First-principles data

compound  space group  system  theory  remark  result  observed
Ti6NiPt  Pm-3  -  r²SCAN  -  density of states within about 0.2 eV of the Fermi level 1.172 states/eV per atom  -
alpha-bismuth  -  +1.5% strain along [11-20], no Poisson relaxation  PBEsol+D3(BJ)  doubtful: the k-mesh, or the interpolation on it, may be too coarse  density of states within about 0.2 eV of the Fermi level 0.111 states/eV per atom  -
TaNbGaC  Pm  -  LDA  -  density of states within about 0.2 eV of the Fermi level 0.351 states/eV per atom  -
TiIr2Ga  I4/mmm  -  vdW-DF-cx  -  density of states within about 0.2 eV of the Fermi level 0.252 states/eV per atom; mean Fermi velocity 7.320 10⁵ m/s  -
Mn2Ta2CSi2  I4/mmm  -  LDA  -  density of states within about 0.2 eV of the Fermi level 0.755 states/eV per atom; spin polarisation near the Fermi level -23.12 %; largest spin moment on one atom 0.412 μB  -
YCo5  P6/mmm  +2% axial strain in the [11-20] direction  r²SCAN+rVV10  doubtful: the cells may be in different spin or electronic states, so their differences needn't come from the stated change  density of states within about 0.2 eV of the Fermi level 0.934 states/eV per atom; spin polarisation near the Fermi level -70.60 %; largest spin moment on one atom 1.750 μB  unstrained YCo5 (CaCu5 type, P6/mmm): ordered moment = 1.74 μB (for Co, neutron diffraction)
Mo2CrMn3  R-3m  -  TM  -  density of states within about 0.2 eV of the Fermi level 1.409 states/eV per atom  -
MnZn  P4/mmm  on the lattice of MnAl  TPSS  -  density of states within about 0.2 eV of the Fermi level 0.703 states/eV per atom; mean Fermi velocity 3.735 10⁵ m/s; spin polarisation near the Fermi level -48.44 %; largest spin moment on one atom 2.923 μB  unstrained Mn0.50Zn0.50 (alloy, β1, CsCl type, Pm-3m): ordered moment = 3.4 μB (for Mn, canted, total Mn moment, neutron diffraction)
C15 ZrFe2  Fd-3m  -  WC  -  density of states within about 0.2 eV of the Fermi level 0.770 states/eV per atom; spin polarisation near the Fermi level -12.42 %; largest spin moment on one atom 1.919 μB  ordered moment = 2.11 μB (for Fe, leaving out a diffuse negative magnetisation, at 4.2 K, by polarised neutron diffraction, on a single crystal)
Ti2MnIr2PdAl2  P-4m2  -  TM  -  density of states within about 0.2 eV of the Fermi level 0.313 states/eV per atom  -
ScIrCo2  P4/mmm  lattice fixed to that of ScIrRh2  LDA  -  density of states within about 0.2 eV of the Fermi level 1.609 states/eV per atom; mean Fermi velocity 2.245 10⁵ m/s; spin polarisation near the Fermi level -49.86 %; largest spin moment on one atom 1.296 μB  -
ordered Sc2S0.5Se2.5  C2/m  +2.4% axial strain in the [100] direction  r²SCAN  -  density of states within about 0.2 eV of the Fermi level 0.064 states/eV per atom; energy relative to the unstrained cell 3.810 meV/atom; uniaxial stress, positive in tension 2.105 GPa  -
Ti3Cu2In3  P-62m  +1.6% biaxial strain in the (0001) plane  LDA  -  density of states within about 0.2 eV of the Fermi level 0.849 states/eV per atom; largest spin moment on one atom 0.000 μB  -
Fe7Sn  I4/mmm  -3% uniaxial strain along [001]  GGA-PBEsol  -  density of states within about 0.2 eV of the Fermi level 0.925 states/eV per atom; spin polarisation near the Fermi level -15.74 %; largest spin moment on one atom 2.442 μB; magnetocrystalline anisotropy (positive for an easy axis) 0.040 meV/atom; magnetocrystalline anisotropy per volume (positive for an easy axis) 0.530 MJ/m³; orbital moment of the most magnetic element 0.056 μB  -
In4GaP4Bi  R3m  under biaxial strain of -3% in the (0001) plane  HSE  -  density of states within about 0.2 eV of the Fermi level 0.149 states/eV per atom  -
La2Fe2O3S2  I4/mmm  moments aligned ferromagnetically  AM05  -  density of states within about 0.2 eV of the Fermi level 0.582 states/eV per atom; spin polarisation near the Fermi level -30.81 %; largest spin moment on one atom 3.046 μB  La2Fe2O3S2 (anti-Sr2MnO2Mn2Sb2 type, tetragonal, I4/mmm): ordered moment = 3.3 μB (for Fe, 1.8 K, neutron powder diffraction)
Ga4N2PSb  Cm  -  rev-vdW-DF2  -  density of states within about 0.2 eV of the Fermi level 0.222 states/eV per atom  -
Ti4C3O  Cmmm  -  r²SCAN  -  density of states within about 0.2 eV of the Fermi level 0.309 states/eV per atom  -
LaPt2Zn3  P6/mmm  -  GGA-PBEsol  doubtful  density of states within about 0.2 eV of the Fermi level 0.430 states/eV per atom  -
PdAg2Se  Cmcm  under biaxial strain of -2.25% in the (001) plane  GGA-PBEsol  -  density of states within about 0.2 eV of the Fermi level 0.147 states/eV per atom; energy relative to the unstrained cell 7.471 meV/atom; mean in-plane stress, positive in tension -3.072 GPa  -
WPd2NiGe2  P-4m2  external pressure of 12 GPa  rSCAN  -  density of states within about 0.2 eV of the Fermi level 0.935 states/eV per atom  -
YPd5Al2  I4/mmm  external pressure of 15 GPa  r²SCAN  -  density of states within about 0.2 eV of the Fermi level 0.233 states/eV per atom  -
Ir6NiRu  Cmmm  under biaxial strain of -1.2% in the (001) plane  r²SCAN  doubtful: the average over energy may be far from the value at the Fermi level itself, and can even change the other way  density of states within about 0.2 eV of the Fermi level 1.080 states/eV per atom  -
Ti2MnPt2CuIn2  P-4m2  -  r²SCAN  -  density of states within about 0.2 eV of the Fermi level 0.645 states/eV per atom; spin polarisation near the Fermi level -42.25 %; largest spin moment on one atom 3.963 μB  -
TaCo2Al  Fm-3m  -2% biaxial strain in the (110) plane  vdW-DF-cx  -  density of states within about 0.2 eV of the Fermi level 0.759 states/eV per atom; mean Fermi velocity 2.366 10⁵ m/s; spin polarisation near the Fermi level -4.33 %; largest spin moment on one atom 0.738 μB  unstrained TaCo2Al (Fm-3m): ordered moment = 0.75 μB (for Co)
Ba2PrRuO6  P4/mmm  +4.5% strain along [100], no Poisson relaxation  GGA-PBEsol  doubtful  density of states within about 0.2 eV of the Fermi level 0.604 states/eV per atom; spin polarisation near the Fermi level 7.93 %; energy relative to the unstrained cell 19.53 meV/atom  -
SbTeO  I4/mmm  -  r²SCAN  -  density of states within about 0.2 eV of the Fermi level 0.157 states/eV per atom  -
W3Sn  Pm-3n  -  WC  -  density of states within about 0.2 eV of the Fermi level 0.532 states/eV per atom  -
MnAuCoGe  F-43m  lattice fixed to that of MnRhCoGe  GGA-PBEsol  -  density of states within about 0.2 eV of the Fermi level 0.800 states/eV per atom; mean Fermi velocity 3.517 10⁵ m/s; spin polarisation near the Fermi level -37.09 %; largest spin moment on one atom 3.258 μB  -
GdPd2Si2  I4/mmm  -4.5% strain along [001], no Poisson relaxation  HSE03  -  density of states within about 0.2 eV of the Fermi level 0.337 states/eV per atom; spin polarisation near the Fermi level -2.83 %; largest spin moment on one atom 7.096 μB  -
α-cobalt  P6_3/mmc  -0.8% axial strain in the [1-100] direction  PBEsol+SOC  -  density of states within about 0.2 eV of the Fermi level 0.862 states/eV per atom; largest spin moment on one atom 1.550 μB; largest orbital moment on one atom, in size 0.067 μB  unstrained Co (P63/mmc): ordered moment = 1.72 μB (for Co, 0 K, neutron diffraction)
Ag5Au2SnSb  Imm2  -  GGA-PBEsol  -  density of states within about 0.2 eV of the Fermi level 0.274 states/eV per atom  -